MACE-MPA-0 (machine-learned potential) predicts that trigonal Ag3 Ir1 Pt6 in P3m1 has a lowest zone-centre optic mode frequency (negative when imaginary) of 13.03 cm-1.
hybrid DFT (HSE06) gives tetragonal Li1 Nb1 Pt2 in P4/mmm (remark: doubtful: it includes the strain energy of another functional's geometry) an E_f of -0.7 eV/atom.
DFT (PBEsol) predicts that hexagonal Ag1 Ga1 U1 in P6₃/mmc has a c13 of 64.85 GPa, a c33 of 181.6 GPa, a c44 of 66.52 GPa, a largest atomic spin magnetic moment of 2.205 μB, a νH of 0.271 and a longitudinal wave speed cL in a polycrystal of 3.961 km/s.
optB88-vdW gives trigonal Al2 Ba2 Se9 Sn1 Sr1 in P-3m1 a DOS within ~0.4 eV of EF of 0.580 states/eV per atom.
rVV10 gives W2TiTe6 in P-6m2 an E_f of -0.1 eV/atom.
Measurements on unstrained SrSnO3 (Pnma) find a volume of 13.07 Å³/atom (diffraction). MACE-MPA-0 (machine-learned potential) gives SrSnO3 in Imma (+1.2% uniaxial strain along [010]) a volume per atom of 14 Å3/atom.
HSE06+D3 predicts that ScBr2I in C2/m (+2.4% biaxial strain in the (001) plane) has an a-axis length of 6.929 Å, a b of 12.56 Å, a unit cell dimension c of 6.927 Å, a crystal density of 3.815 g/cm^3, an avg. NN distance rNN of 2.722 Å and a shortest I nearest-neighbour distance of 2.896 Å.
DFT (r2SCAN) gives Hf2VWC4 in C2/m a calculated band gap of 0.0 eV.